Computed values

1. BeMgTe₂ (1 0 0) (Pna2₁): DFT (r2SCAN) surface energy 0.34 J/m²
2. InIr₅Lu₂B₂ (P4/mbm): DFT-PBEsol volume 14.4 Å³ per atom
3. Tl2CuAuGe2Te6 (C2/c): DFT (r2SCAN) formation energy -0.15 eV per atom
4. IrReBaB₂ (I-4m2): hybrid DFT (HSE06) calculated band gap 0.00 eV
5. GaSiCN (01-11) (P3m1): DFT (r2SCAN) (remark: may be polar) surface energy 3.02 J/m²
6. Zn₈BeAs₆ (P2₁): r2SCANh magnetic moment 0.00 μB per atom
7. Zn₆TlNaK₂O₈ (P2₁), temperature: 300: hybrid DFT (HSE06) lattice thermal conductivity along c at 300 K by the Boltzmann equation in HSE06 1.38 W/(m K)
8. VP₂ (C2/m): time-dependent LDA main peak of electron energy loss by TDDFT 21.9 eV
9. NbKTe₂ (P6₃/mmc): a fit to the RPA's screening (on r2SCAN's bands) inverse range of the screening 1.22 Å⁻¹
10. ZrNb2C3 (C2/m): DFT (r2SCAN) magnetic moment 0.00 μB per atom
11. 3R-MoTe₂: r2SCAN+rVV10 bulk modulus 39 GPa; vs experimental value: MoTe2 (P63/mmc): bulk modulus = 39.41 GPa (powder, synchrotron X-ray diffraction in a diamond anvil cell)
12. Cr₄Ti₃C₇ (R-3m): DFT-PBEsol magnetic moment 0.00 μB per atom
13. Ga₂Te₅ (1 2 1) (I4/m): r2SCAN+rVV10 surface energy 0.38 J/m²
14. Mn₂MgCaO₄ (Pmn2₁): r2SCAN, with HSE06's ε∞ largest longitudinal piezoelectric voltage coefficient 228.9 mV m/N, largest coupling of a longitudinal thickness vibration 16.2 %, largest coupling of a shear thickness vibration 32.2 %, largest harvesting figure e31,f²/ε 31.8 GPa
15. HfCoTe (F-43m): G₀W₀@r2SCAN lifetime of electrons at 2 eV by G0W0 3.6 fs, inelastic mean free path of electrons at 2 eV by G0W0 1.4 nm, inelastic mean free path of electrons at 5 eV by G0W0 0.8 nm, lifetime of holes at 2 eV by G0W0 12.6 fs, inelastic mean free path of holes at 2 eV by G0W0 1.9 nm
16. Ti₁₂La₁₄O₄₅ (P1): r2SCANh calculated band gap 4.04 eV
17. Al₂Zr₃ (P4₂/mnm): DFT (r2SCAN) volume 20.5 Å³ per atom
18. YTaRhIrSb2 (I212121), (010) surface: DFT (r2SCAN) surface energy 1.68 J/m²
19. ZnHg₂Cl₄ (Pnma): r2SCAN+rVV10 density 5.07 g/cm³, energy above competing phases 63 meV/atom, cohesive energy 2.17 eV/atom
20. Sb₂OSeS (C2/m): HSE06+D3 volume 21.5 Å³ per atom
21. CdIn2SiO6 (Cmc21): DFT (r2SCAN) shear modulus 56.5 GPa, Young's modulus 150 GPa
22. AlCu₃Te₄ (Pmn2₁): DFT (r2SCAN) spin polarisation of the current, negative for the minority spin 0.00 %, lowest plasma frequency of any direction 2.68 eV, highest plasma frequency of any direction 3.08 eV, resistivity times mean free path 22.9 10⁻¹⁶ Ω m², resistivity times mean free path, along the best axis 20.3 10⁻¹⁶ Ω m², resistivity times mean free path, along the worst axis 28.7 10⁻¹⁶ Ω m²
23. Gd₃O₃N (I4₁32): DFT (r2SCAN) volume 16.7 Å³ per atom
24. Ga₄ZnON₄ (P6₃mc): HSE06 with spin-orbit coupling where it matters, at 300 K density-of-states mass of the electrons in HSE06 0.22 mₑ